Calculated properties

## orthorhombic TiTaGe2(010) surface in Amm2, orthorhombic, 9.1 Å slab
DFT-PBE results
theoretical band gap: 0.00 eV

## Nb2C in P-3m1, (11-20) surface, 4.7 Å film
DFT-PBE results
surface energy: 2.93 J/m²

## trigonal Sn2GeSeTe2(11-20) surface in P3m1, trigonal, 8.7 Å slab
DFT-PBE results
electron affinity: 3.99 eV

## trigonal SnGe2SeTe2(11-20) surface in P3m1, trigonal, 8.4 Å slab
DFT-PBEsol results
ionization potential: 4.85 eV

## orthorhombic Mo2AsP(100) surface in Pmn21, orthorhombic, 8.2 Å slab
DFT-r2SCAN results
remark: doubtful: it includes the strain energy of another functional's geometry
surface energy: 1.88 J/m²

## monoclinic ZrTi3Si4 in Pm, monoclinic
PBE+D2 results
remark: doubtful: it includes the strain energy of another functional's geometry
formation energy: -0.83 eV per atom

## rhombohedral ZrMoS4 in R3m, rhombohedral, substitutional hafnium impurity at the zirconium site (Hf_{Zr}), 1-in-4 replacement
GFN1-xTB (tight binding) results
density of states within about 0.4 eV of the Fermi level: 0.208 states/eV per atom

## InTe in P-6m2, sheet, 2 layers
SCAN results
ionization potential: 5.26 eV

## KIn2Ga2 in I4/mmm, Al substituting for Ga, 10% Al
DFT-PBEsol results
density of states within about 0.4 eV of the Fermi level: 0.308 states/eV per atom

## epsilon-Cu3Sb in Pmmn
PBE+D4 results
density of states within about 0.2 eV of the Fermi level: 0.317 states/eV per atom

## orthorhombic SnO in Pmn21, orthorhombic
DFT (LDA) results
remark: doubtful: it includes the strain energy of another functional's geometry
formation energy: -1.39 eV per atom
expt.: SnO (P4/nmm): formation enthalpy -285.8 kJ/mol (298 K, Barin thermochemical tables)

## hexagonal Sr4AlGa3Ge4 in P-6m2, hexagonal
DFT-r2SCAN results
remark: doubtful: the cell and its end members may not have kept one structure
energy of mixing from SrAlGe and SrGaGe in the P-6m2 structure: 1.443 meV/atom

## tetragonal CuO(101) surface in P42/mmc, tetragonal, 10.3 Å slab
WC results
work function: 5.67 eV
expt.: CuO (tenorite, C2/c): work function 5.3 eV

## monoclinic TaVO5 in P21/m, monoclinic
PBE+D3(BJ) results
volume: 12.2 Å³ per atom
expt.: TaVO5 (Pnma): volume 16.19 Å³/atom (diffraction)

## tetragonal MgSb2O6(100) surface in P42/mnm, tetragonal, 9.4 Å slab
DFT-r2SCAN results
mean distance to the nearest neighbour: 1.956 Å
distance between the film's outermost nuclei: 9.211 Å
shortest distance between two atoms: 1.854 Å

## tetragonal Hf2Pd(110) surface in I4/mmm, tetragonal, 4.6 Å slab
DFT-r2SCAN results
work function: 4.05 eV

## monoclinic Ga3Al2AsSb4(010) surface in Cm, monoclinic, 8.6 Å slab
DFT-PBEsol results
mean distance to the nearest neighbour: 2.569 Å
distance between the film's outermost nuclei: 7.110 Å
shortest distance between two atoms: 2.441 Å

## cubic GaP, substitutional germanium impurity at the gallium site (Ge_{Ga}), 1-in-16 replacement
rSCAN results
remark: doubtful: it includes the strain energy of another functional's geometry
substitution energy: 2.05 eV

## tetradymite-type Bi2Se2Te, two-dimensional crystal, 2-layer
r²SCAN+rVV10 results
theoretical band gap: 0.97 eV
expt.: bulk Bi2Se2Te (alloy, R-3m): band gap 0.25 eV (ARPES at 10-80 K)

## rhombohedral SbBN2(11-20) surface in R3m, rhombohedral, 5.8 Å slab
DFT-PBEsol results
remark: doubtful: the cells may differ in a second way, such as a distortion that only some of them made, so their differences needn't come from the stated change
electron affinity: 3.09 eV

## Ta3Nb2C5 in C2/m, neutral Nb vacancy, 30-atom cell
DFT-PBEsol results
density of states within about 0.4 eV of the Fermi level: 0.274 states/eV per atom

## α-quartz SiO2
DFT (LDA) results
mean electron effective mass: 0.50 electron masses
expt.: SiO2 (amorphous): electron mass 0.5 m_e (film, tunnelling effective mass, thermally grown thin oxide, Fowler-Nordheim tunnelling)

## GeSi3C3Sn in Pm
DFT-r2SCAN results
density of states within about 0.4 eV of the Fermi level: 0.070 states/eV per atom

## ZrOs2 in P63/mmc
DFT-PBEsol results
density of states within about 0.4 eV of the Fermi level: 0.892 states/eV per atom